How well do first-principles methods describe Cs2NaCrF6 (R-3m)?

Volume. Calculations give 17.96 Å³/atom with PBE, 16.93 Å³/atom with r2SCAN, 18.08 Å³/atom with PBE+U, 16.5 Å³/atom with r²SCAN+rVV10 and 16.96 Å³/atom with r²SCAN+U. Experiment gives 17.06 Å³/atom (diffraction).

Lattice constant a. Calculations give 6.359 Å with PBE+U. Experiment gives 6.243 Å (Cs2NaCrF6 type) and 6.231 Å (12L elpasolite, Cs2NaCrF6 type).

Lattice constant c. Calculations give 30.98 Å with PBE+U. Experiment gives 30 Å (diffraction), 30.33 Å (Cs2NaCrF6 type) and 30.24 Å (12L elpasolite, Cs2NaCrF6 type).